In the lab, Ga2Se3 (Cc) shows a volume of 24.56 Å³/atom (diffraction). Calculations on gallium(III) selenide in R-3c with PBEsol yield an atomic volume of 21.3 Å^3/atom.

With PBE, we obtain for a two-dimensional crystal of MoRe2S5Se a calculated min. direct gap of 0.534 eV.

Calculations on ordered Ta0.5Nb0.5Mo in P2/m with LDA (VWN) yield an electronic density of states near the Fermi level (within about 0.2 eV) of 0.636 states/eV per atom and an average electron speed at the Fermi level of 6.274 10⁵ m/s.

Calculations on CdGeS3 in R3m with rev-vdW-DF2 (remark: doubtful: it relaxed to a cell whose proportions differ from the given one's by over 8%) yield an electronic density of states near the Fermi level (within about 0.2 eV) of 0.472 states/eV per atom.

With PET-OMat-S (machine-learned potential), we obtain for ordered EuS0.5Te0.5 in R-3m an elastic tensor component C44 of 38.58 GPa, a Poisson's ratio νH in the Hill approximation of 0.221, a longitudinal sound velocity vl (polycrystalline) of 3.524 km s⁻¹, a vt (polycrystal) of 2.108 km s⁻¹ and a Debye temperature from elastic constants of 223.8 K.

Calculations on lanthanum iron aluminum oxide (La2FeAlO6) in R-3 (uniaxial strain ∥ [0001]: -1.5%) with PBEsol yield an electronic density of states near the Fermi level (within about 0.2 eV) of 0.825 states/eV per atom, a degree of spin polarisation around EF of -33.98 % and a longitudinal stress in uniaxial tension (+) or compression (−) of -1.235 GPa.

With PBE, we obtain for zinc lead arsenide (Zn2PbAs) in Pm a density of 7.780 g/cm^3, a mean distance to the closest neighbouring atom of 2.785 Å, a unit cell dimension a of 3.765 Å, a b-axis lattice constant of 3.850 Å, a unit cell dimension c of 6.080 Å and a conventional-cell β of 91.02 °.

With r2SCAN, we obtain for intermetallic Ag2HgSn in F-43m an electronic density of states near the Fermi level (within about 0.2 eV) of 0.396 states/eV per atom and an average electron speed at the Fermi level of 10.00 10⁵ m/s.

With SevenNet-0 (machine-learned potential), we obtain for ordered Cd0.25Mg0.75S in P3m1 an atomic volume of 23.9 Å^3/atom.

With PBE, we obtain for magnesium hafnium nitride (Mg4HfN4) in P-43m a density of 4.622 g/cm^3, a mean distance to the closest neighbouring atom of 2.118 Å, a unit cell dimension a of 4.921 Å and a mean distance between the hafnium site and the 4 closest atoms of 2.154 Å.

Calculations on magnesium tin nitride (Mg4SnN4) in P-43m with PBEsol (remark: doubtful) yield a static dielectric constant ε0 of 12.4.

Measurements on AlSb (F-43m) find a highest zone-centre phonon of 319 cm⁻¹ (infrared reststrahlen reflectivity). Calculations on zinc-blende aluminum antimonide with RPBE (remark: without LO-TO splitting) yield an ω_max(Γ) of 300 1/cm.

Calculations on ordered Hf0.75Zr0.25O2 in Pmm2 ((001) in-plane biaxial strain of -0.8%) with PBE yield an energy difference ΔE with respect to the unstrained lattice of 2.775 meV/atom and an average in-plane normal stress (+ tensile, − compressive) of -4.586 GPa.

Experimentally, unstrained AlN (P63mc) has a static permittivity of 8.8 (at 10 GHz). Calculations on 2H-aluminum nitride ((0001) in-plane biaxial strain of +0.75%) with PBE yield a static dielectric constant ε0 of 8.9.

Calculations on titanium niobium hafnium silicide (Ti2NbHfSi4) in Pmmm with PBE yield an atomic volume of 15.8 Å^3/atom.

With MACE-MPA-0 (machine-learned potential), we obtain for intermetallic TaWCo4 in F-43m a lowest ω_opt(Γ) (< 0 if imaginary) of 60.02 1/cm.